First-principles data

Q: What does revTPSS give for CsSb (space group No. 194)?
A: The density of states within about 0.2 eV of the Fermi energy is 4.567 states/eV per atom and the mean magnitude of the group velocity on the Fermi surface is 0.869 10⁵ m/s.

Task: estimate the PBEsol result for Pb2FeNbO6 (space group No. 123) (+1.5% biaxial strain in the (100) plane).
Answer: density of states within about 0.2 eV of the Fermi energy 0.310 states/eV per atom, spin polarization near E_F -45.39 %, maximum site-projected spin moment 3.167 μB, energy relative to the unstrained structure 3.663 meV per atom and direction-averaged in-plane stress σ_ip (positive for tension) 3.417 GPa
Measurements on unstrained PbFe0.5Nb0.5O3 (alloy, rhombohedral perovskite, R3) find an ordered moment of 2.55 μB (polycrystal, for Fe, 4.2 K, neutron diffraction).

Q: What does PBEsol give for AuC6 (space group P6/mmm) (at 9 GPa)?
A: The density of states within about 0.2 eV of the Fermi energy is 0.130 states/eV per atom.

Task: estimate the PBE result for PdCu2 (space group No. 164).
Answer: density of states within about 0.2 eV of the Fermi energy 0.411 states/eV per atom and mean magnitude of the group velocity on the Fermi surface 7.248 10⁵ m/s

Q: What does PBE give for Cu3Rh (space group No. 166)?
A: The density of states within about 0.2 eV of the Fermi energy is 0.691 states/eV per atom, the mean magnitude of the group velocity on the Fermi surface is 4.173 10⁵ m/s, the Drude ħω_p (rms average over x, y and z) is 6.521 eV, the Drude plasma frequency for light polarized in the basal plane is 6.769 eV, the c-axis unscreened plasma energy is 5.995 eV and the orientation-averaged ρλ product is 8.019 10⁻¹⁶ Ω m².

Q: What does revTPSS give for D0a TaNi3?
A: The density of states within about 0.2 eV of the Fermi energy is 0.620 states/eV per atom.

Task: estimate the LDA result for Hf2TiCN2 (space group No. 44) (+2.25% biaxial strain in the (001) plane, other dimensions held).
Answer: density of states within about 0.2 eV of the Fermi energy 0.338 states/eV per atom

Q: What does LDA (VWN) give for Co (space group Fm-3m)?
A: The density of states within about 0.2 eV of the Fermi energy is 1.182 states/eV per atom, the mean magnitude of the group velocity on the Fermi surface is 3.631 10⁵ m/s, the spin polarization near E_F is -69.81 %, the maximum site-projected spin moment is 1.592 μB, the Drude ħω_p (rms average over x, y and z) is 7.388 eV and the orientation-averaged ρλ product is 4.459 10⁻¹⁶ Ω m².
Measurements on Co (P63/mmc) find a plasma energy of 3.97 eV (Drude fit by eye to infrared optical constants) and a product of resistivity and mean free path of 12.2 10⁻¹⁶ Ω m² (film, by Fuchs' model, Fuchs-Sondheimer fit of resistivity against thickness). Measurements on Co (cubic close-packed (fcc), nanocrystalline, Fm-3m) find an ordered moment of 1.8 μB (film, 21.6 nm, for Co, 300 K, SQUID magnetometry).